First-principles data

Within a Pourbaix diagram (r2SCAN, with tabulated energies of ions and oxides), rhombohedral Pt5SbTe3Se [R3m] is found to have a fraction of non-O, non-H atoms dissolved or released as gas at pH 1 and 0.8 V of 40 %, a volume of O-bearing solid corrosion products normalized to the volume of material consumed (pH 1, 0.8 V) of 0.2 and a thermodynamic driving force for aqueous decomposition at pH 1 and a potential of 0.8 V of 0.42 eV/atom.

monoclinic platinum copper antimonide (Pt5Cu4Sb) [C2/m] was studied in a Pourbaix diagram (r2SCAN, with tabulated energies of ions and oxides), where its fraction of non-O, non-H atoms dissolved or released as gas at pH 1 and 0.8 V equals 40 %, its volume of O-bearing solid corrosion products normalized to the volume of material consumed (pH 1, 0.8 V) equals 0.3 and its thermodynamic driving force for aqueous decomposition at pH 1 and a potential of 0.8 V equals 0.47 eV/atom.